Simulation summary

As measured, SiO2 (P3121) has a band gap of 9.0 eV (quartz, approximate). Calculations on α-quartz SiO2 (P3121) with HSE06@PBE yield a theoretical energy gap of 7.67 eV. Calculations on a NbTa₅N₆(101̄0) slab (P6̄2m) (9.0 Å film) with r2SCAN meta-GGA yield a theoretical energy gap of 0.00 eV. With DFT (PBE), we obtain for D03 NiFe₃ a theoretical energy gap of 0.00 eV. Experiment gives Bi2Se2Te (alloy, R-3m) a band gap of 0.25 eV (ARPES at 10-80 K). Calculations on skippenite (Bi₂Se₂Te) with HSE06@PBE yield a theoretical energy gap of 1.18 eV. Experiment gives Si (Ia-3) a band gap of 0.03 eV (BC8, direct). With optB86b-vdW, we obtain for Si-III a theoretical energy gap of 0.00 eV. As measured, bulk TaGeSi (phase not stated) has a band gap of 0 eV (metallic, no gap). Calculations on a TaGeSi(0001) slab (P3₂12) (11.1 Å film) with optB88-vdW yield a theoretical energy gap of 0.00 eV. When BN (R3m) is measured, the optical gap is 6.15 eV (film, 1 layer, 4 K, deep-UV reflectance contrast). Calculations on a 2D sheet of r-BN (R3m) (2 layers) with PBE0@PBE yield a theoretical energy gap of 6.41 eV. In experiments on bulk Rh2O3 (Rh2O3-I, corundum, R-3c), the optical gap is 1.22 eV (indirect, weak transition near 830 nm, reflectance). With HSE06 hybrid DFT, we obtain for the (0001) surface of Rh2O3 (R-3c) (7.0 Å film) (remark: doubtful: the step to a band edge, which was taken from another method's bands, may not hold here) a theoretical energy gap of 1.73 eV. With SCAN, we obtain for In4Ga4Se6TeS (Amm2) a theoretical energy gap of 0.00 eV. When bulk In3PAs2 (alloy, F-43m) is measured, the band gap is 0.7 eV (0 K, transmission edge and photoluminescence). With DFT (PBE), we obtain for an In₃PAs₂(112̄0) slab (P3m1) (8.6 Å film) a theoretical energy gap of 0.93 eV. With r2SCAN meta-GGA, we obtain for a Cu₃Ni₂(001) slab (C2/m) (7.9 Å film) a theoretical energy gap of 0.00 eV. In experiments on LaCl3 (P63/m), the band gap is 7.0 eV. With HSE06@PBE, we obtain for hexagonal LaCl₃ (P6₃/m) a theoretical energy gap of 6.72 eV. In experiments on GeS (Pnma), the band gap is 1.6 eV (nanostructure, 60 layers, absorption edge). Calculations on a sheet of orthorhombic GeS (Pnma) (2 layers) with HSE06@PBE yield a theoretical energy gap of 2.07 eV. Calculations on RbH₂PO₄ (P2₁/m) with AM05 yield a theoretical energy gap of 5.31 eV. With DFT (PBE), we obtain for wolframite-type WZnO₄ a theoretical energy gap of 2.91 eV. With HSE03, we obtain for the (11-20) surface of NaCrS2 (P-3m1) (7.0 Å film) a theoretical energy gap of 1.24 eV. With HSEsol, we obtain for a sheet of SnGePBr a theoretical energy gap of 1.23 eV. Experimentally, Mg0.5Zn0.5O (alloy) has a band gap of 4.5 eV (film, metastable solid solution). Calculations on ordered Mg₀.₅Zn₀.₅O (Cmmm) with r2SCAN meta-GGA yield a theoretical energy gap of 2.58 eV. Calculations on an ordered Sn₀.₅Si₀.₅O₂(010) slab (Cmmm) (6.4 Å film) with HSE06 hybrid DFT yield a theoretical energy gap of 3.24 eV. When MoSSe (P3m1) is measured, the band gap is 1.96 eV (film, 1 layer, 13 K, scanning tunnelling spectroscopy). With PBE+D2, we obtain for a 2D sheet of 3R-MoSSe (R3m) (3 layers) a theoretical energy gap of 0.33 eV. With DFT (PBE), we obtain for Mo3RuSi4 (P-6m2) a theoretical energy gap of 0.00 eV. With DFT (PBEsol), we obtain for NbSe₂Br₂ (P1̄) a theoretical energy gap of 0.82 eV. In experiments on Ga2O3 (R-3c), the band gap is 5.1 eV (α, corundum). Calculations on α-Ga₂O₃ (R3̄c) with r2SCAN meta-GGA yield a theoretical energy gap of 2.99 eV. Calculations on ZnCdPb₃Se₅ (Cm) with HSE06@PBE yield a theoretical energy gap of 1.01 eV. Calculations on an ordered Cd₀.₅Zn₀.₅Te(112̄0) slab (P3m1) (8.8 Å film) with DFT (PBEsol) yield a theoretical energy gap of 1.84 eV. With DFT (PBEsol), we obtain for an ordered CoGe₀.₄Si₀.₆(100) slab (C2/m) (12.0 Å film) a theoretical energy gap of 0.00 eV. With mBJ, we obtain for Ga₂Zn₃GeO₈ (Cm) a theoretical energy gap of 2.57 eV. In experiments on bulk NbYO4 (C2/c), the band gap is 4.1 eV (powder, absorption edge and luminescence excitation). Calculations on a NbYO₄(001) slab (P2/c) (10.5 Å film) with PBE0@PBE yield a theoretical energy gap of 6.26 eV. Calculations on ordered CdSe₀.₅S₀.₅ (P4̄m2) with AM05 yield a theoretical energy gap of 0.79 eV. With HSE06 hybrid DFT, we obtain for B₂NP (R3m) a theoretical energy gap of 1.11 eV. When bulk BiSI (Pnma) is measured, the optical gap is 1.58 eV (light polarised E perpendicular to c). Calculations on the (010) surface of demicheleite-(I) (BiSI) (Pnma) (6.3 Å film) with BLYP yield a theoretical energy gap of 1.45 eV. With DFT (PBEsol), we obtain for ordered Ta₀.₂₅Nb₀.₇₅O₂ (Pmmm) a theoretical energy gap of 0.00 eV.